Simulation summary

According to SevenNet-l3i5 (machine-learned potential), B2 AuZn (Pm-3m) has a volume of 16 A^3/atom. Experiment gives it a volume of 15.48 Å³/atom (diffraction).

According to DFT (PBEsol), ZrMo3C2N2 (P-3m1) ((11-20) biaxial strain, ε = +3%) has a volume of 11 A^3/atom.

According to PW91, Sr3CdFe2O6 (C2/m) ((100) biaxial strain, ε = +0.8%) has a volume of 15 A^3/atom.

At the DFT (PBEsol) level, HfTaN2 (P-3m1) shows a volume of 11 A^3/atom.

According to DFT (PBEsol), GdLaNi4 (F-43m) has a volume of 15 A^3/atom.

At the r2SCAN meta-GGA level, V3Sb2 (R-3m) ((0001) biaxial strain, ε = -2%) shows a volume of 17 A^3/atom.

According to DFT (PBEsol), Cu2HgSiTe4 (Ama2) has a volume of 27 A^3/atom.

According to DFT (PBEsol), fcc copper has a volume of 11 A^3/atom. Experiment gives it a volume of 11.49 Å³/atom (180 K, diffraction).

At the PBE+D3 level, Janus SnSSe (P3m1) ((0001) biaxial strain, ε = -0.8%) shows a volume of 24 A^3/atom.

According to DFT (PBEsol), ordered Mg0.75Zn0.25O (Pm-3m) (-1.2% [111] uniaxial strain) has a volume of 9 A^3/atom.

At the DFT (PBE) level, antiperovskite Gd3AlC ((001) biaxial strain, ε = -0.5%) shows a volume of 24 A^3/atom.

At the PET-OMat-S (machine-learned potential) level, ZrIrSi2 (Pmn21) shows a volume of 16 A^3/atom.

At the PET-OMat-S (machine-learned potential) level, Hg6SeS2Te3 (P31m) shows a volume of 33 A^3/atom.

At the CHGNet 0.3.0 (machine-learned potential) level, Ge (germanium) (R-3) (external pressure of 8 GPa) shows a volume of 19 A^3/atom. Experiment gives Ge (Fd-3m) at ambient pressure a volume of 22.63 Å³/atom (298 K, diffraction).

According to DFT (PBEsol), Ta2As3 (Pnma) has a volume of 18 A^3/atom.

At the SevenNet-l3i5 (machine-learned potential) level, Mn3Fe3Sn2 (P-6m2) (+0.5% biaxial strain in the (0001) plane) shows a volume of 14 A^3/atom.